We ran r²SCAN+rVV10 on VO2F (vanadium dioxyfluoride) (space group Cmcm) and found that its net magnetization is 0.0 Bohr magnetons per atom.
We ran DFT (r2SCAN) on MnSi3P5 (space group P1) (remark: without LO-TO splitting) and found that its highest phonon wavenumber at q = 0 (without LO–TO splitting) is 522 cm⁻¹.
We ran DD-RSH-CAM with spin-orbit coupling on chalcopyrite zinc germanium arsenide and found that its calculated band gap is 1.1 eV. As measured, it has a band gap of 1.15 eV.
When MgSb2O (space group Pmna) is calculated with DFT (r2SCAN), the ratio of the second-largest to the largest principal plasma energy is 0.58, the α_sol (flat surface) is 27 %, the daylight transmittance at a film thickness of 10 nm is 10 %, the quasi-static Q_LSPR (−ε1/ε2) at 633 nm is 0.27, the reflectance (633 nm) is 77 % and the polarization-dependent reflectance difference (633 nm) is 8 points.
We ran hybrid DFT (HSE06) on Sn8Ge3Si (space group P-4) and found that its calculated band gap is 0.9 eV.
We ran DFT (r2SCAN) on TiGeO4 (space group Cmmm) and found that its clamped-ion permittivity ε∞ computed with the r2SCAN functional is 5.38.
We ran DFT (r2SCAN) on the (01-11) surface of CaFe2As2 (space group P-3m1) and found that its γ_surf is 0.5 J m-2.
When CsBaBi (space group Pnma) (temperature: 300) is calculated with DFT (r2SCAN), the lattice contribution to the c-axis thermal conductivity at 300 K from Boltzmann transport theory at the r2SCAN level is 0.64 W m-1 K-1.
When InO(NO3) (space group R-3) is calculated with r²SCAN+rVV10, the mass per unit volume is 4.47 g cm⁻³, the energy above the convex hull of competing phases is 35 meV per atom and the cohesive energy is 4.05 eV per atom.
When Pt2Ga2O7 (space group P2/m) is calculated with hybrid DFT (HSE06), the κL along the highest-κL direction (BTE, HSE06, 300 K) is 21.22 W m-1 K-1.
When Sn2TeSe (space group Pmc2_1) (temperature: 900, bands: hse06, carriers: electrons, doping: 19) is calculated with AMSET without the carriers' screening of phonons (r²SCAN's bands fitted to HSE06's, without spin-orbit coupling), the fraction of electron scattering due to polar phonons in the pure crystal at 900 K is 78 %, the electron POP scattering rate at 900 K (undoped crystal) is 134.4 per ps and the AMSET thermopower at n = 10¹⁹ cm⁻³ and T = 900 K is -440 μV K⁻¹.
We ran r²SCAN+rVV10, with independent particles on CdBi2 (space group Pnnm) and found that its imaginary refractive index k of the film at 248 nm is 2.47 and its n (film, λ = 248 nm) is 1.05.
We ran hybrid DFT (HSE06) on TmHO (space group R-3m) (remark: 4f levels left out) and found that its calculated Eg^dir is 5.02 eV and its bandgap calculated with spin–orbit coupling (SOC) is 4.07 eV.
We ran r²SCAN+U on Co3Mn7O11 (space group P2_1) and found that its modulus of elasticity is 86 GPa.
We ran r²SCAN+rVV10 on CuHgCdInS4 (space group I-4) and found that its energy above the convex hull of competing phases is 11 meV per atom and its cohesive energy is 3.21 eV per atom.
When CdAu2SnS4 (space group P2/c) is calculated with DFT (r2SCAN), the bulk modulus is 61 GPa.